GaAl (space group R-3m), +3% biaxial strain in the (10-10) plane, other dimensions held
functional: MACE-MPA-0 (machine-learned potential)
E_strained − E_unstrained: 12.97 meV atom⁻¹
average in-plane stress (σ_xx + σ_yy)/2 (tensile > 0): 3.564 GPa

TiSeTe (space group Pm)
functional: PBE+D3(BJ)
N(E) within ~0.4 eV of E_F: 0.456 states/eV per atom

zirconium germanate (space group No. 26)
functional: DFT-PBE
heat of formation: -2.37 eV atom⁻¹

NbTaC2 (space group No. 123)
functional: PET-OMAD-S (machine-learned potential)
lowest ω_opt(Γ) (< 0 if imaginary): 132.1 cm^-1

Al4AsSb3 (space group No. 38)
functional: PBE+D3(BJ)
incompressibility: 57 GPa

In3BP4 (space group No. 215)
functional: GFN1-xTB (tight binding)
incompressibility: 79 GPa

SnGeSb4Te8 (space group No. 8), under uniaxial strain of +2% in the [001] direction, other dimensions fixed
functional: DFT-PBE
avg. NN distance r_NN: 2.877 Å
shortest bond length from Sn to its first coordination sphere: 2.914 Å
longest Sn–neighbour distance in the first coordination sphere: 3.514 Å

Pb2ZrTiO6 (space group I4mm), -2% biaxial strain in the (100) plane
functional: DFT-PBEsol
volume per atom: 13.0 Å3/atom

YLuO3 (space group No. 156), (0001) in-plane biaxial strain of +2%
functional: DFT-PBEsol
E_strained − E_unstrained: 9.190 meV atom⁻¹
average in-plane stress (σ_xx + σ_yy)/2 (tensile > 0): 5.777 GPa

niobium mononitride (space group No. 225)
functional: PET-MAD-S 1.6 (machine-learned potential)
volume per atom: 10.8 Å3/atom
expt.: volume = 10.50 Å³/atom (diffraction)

NbNaN2 (space group No. 166), (0001) in-plane biaxial strain of +3%
functional: SCAN
calculated band gap E_g: 1.24 eV

WMoS4, sheet
functional: HSEsol
calculated lowest direct bandgap: 2.411 eV